DFT results

In experiments on LaScO3 (Pnma), a = 5.791, b = 8.095, c = 5.68 Å (diffraction, on the paper's own axes) and the density is 5.786 g/cm³ (perovskite, from unit-cell volume). DFT-PBEsol gives orthorhombic LaScO3 (space group Pnma) a length of lattice vector a of 5.764 Å, a b-axis length of 8.039 Å, a c of 5.639 Å, a density of 5.894 g/cm3, an average nearest-neighbor distance ⟨d$_{NN}$⟩ of 2.144 Å and a distance from oxygen to the closest atom in its first coordination shell of 2.085 Å.
Measurements on Na4TeO5 (P-1) find a = 5.563, b = 5.714, c = 8.462 Å (on the paper's own axes). DFT-PBEsol predicts that Na$_{4}$TeO$_{5}$ (space group P$\bar{1}$) has a length of lattice vector a of 5.706 Å, a b-axis length of 5.739 Å, a c of 8.534 Å, a density of 4.029 g/cm3 and an average nearest-neighbor distance ⟨d$_{NN}$⟩ of 2.094 Å.
DFT (r2SCAN) gives Ni4GeSi3 (space group R3) (+1.2% biaxial strain in the (0001) plane) a length of lattice vector a of 6.437 Å, a c of 7.802 Å, a density of 6.969 g/cm3, an average nearest-neighbor distance ⟨d$_{NN}$⟩ of 2.358 Å, a distance from germanium to the closest atom in its first coordination shell of 2.386 Å and a longest Ge–neighbour distance in the first coordination sphere of 2.487 Å.
DFT (r2SCAN) predicts that In$_{3}$AlN$_{4}$ (space group Pm) (+1.5% biaxial strain in the (001) plane) has a length of lattice vector a of 5.640 Å, a b-axis length of 3.469 Å, a c of 5.902 Å, a density of 6.147 g/cm3, an average nearest-neighbor distance ⟨d$_{NN}$⟩ of 2.032 Å and a distance from nitrogen to the closest atom in its first coordination shell of 1.901 Å.
DFT (r2SCAN) gives InGaSb2 (space group R-3m) a length of lattice vector a of 4.159 Å, a c of 20.75 Å, a density of 6.862 g/cm3 and an average nearest-neighbor distance ⟨d$_{NN}$⟩ of 2.919 Å.
DFT-PBEsol predicts that In6GaAlN8 (space group Pm) has a length of lattice vector a of 5.952 Å, a b-axis length of 3.437 Å, a c of 11.21 Å, a density of 6.500 g/cm3, an average nearest-neighbor distance ⟨d$_{NN}$⟩ of 2.057 Å and a β (conventional cell) of 90.01 °.
PBE+D3(BJ) predicts that SbGaSe$_{2}$Te (space group Cm) has a length of lattice vector a of 18.76 Å, a b-axis length of 3.947 Å, a c of 6.916 Å, a density of 6.233 g/cm3, an average nearest-neighbor distance ⟨d$_{NN}$⟩ of 2.725 Å and a β (conventional cell) of 96.89 °.
DFT-PBEsol predicts that ordered In0.25Ga0.25Al0.5Sb (space group Pmm2) has a length of lattice vector a of 4.410 Å, a b-axis length of 8.837 Å, a c of 6.232 Å, a density of 4.961 g/cm3 and an average nearest-neighbor distance ⟨d$_{NN}$⟩ of 2.676 Å.
DFT-PBEsol predicts that ZrTa$_{2}$Nb$_{3}$N$_{6}$ (space group Cm) (+0.75% uniaxial strain along [001]) has a length of lattice vector a of 12.16 Å, a b-axis length of 2.980 Å, a c of 7.614 Å, a density of 10.58 g/cm3, an average nearest-neighbor distance ⟨d$_{NN}$⟩ of 2.181 Å and a distance from niobium to the closest atom in its first coordination shell of 2.165 Å.
DFT-PBEsol predicts that CoNiGeSi (space group Pmm2) (+1.6% uniaxial strain along [001]) has a length of lattice vector a of 2.951 Å, a b-axis length of 3.337 Å, a c of 4.830 Å, a density of 7.624 g/cm3, an average nearest-neighbor distance ⟨d$_{NN}$⟩ of 2.370 Å and a distance from cobalt to the closest atom in its first coordination shell of 2.361 Å.
DFT-PBE gives AuScZn$_{2}$ (space group Fm$\bar{3}$m) a length of lattice vector a of 6.431 Å, a density of 9.309 g/cm3 and an average nearest-neighbor distance ⟨d$_{NN}$⟩ of 2.785 Å.
DFT (r2SCAN) gives FePdCo$_{2}$ (space group I4/mmm) (-2.4% biaxial strain in the (001) plane) a length of lattice vector a of 3.574 Å, a c of 7.556 Å, a density of 9.642 g/cm3, an average nearest-neighbor distance ⟨d$_{NN}$⟩ of 2.527 Å, a distance from iron to the closest atom in its first coordination shell of 2.527 Å and a longest Fe–neighbour distance in the first coordination sphere of 2.600 Å.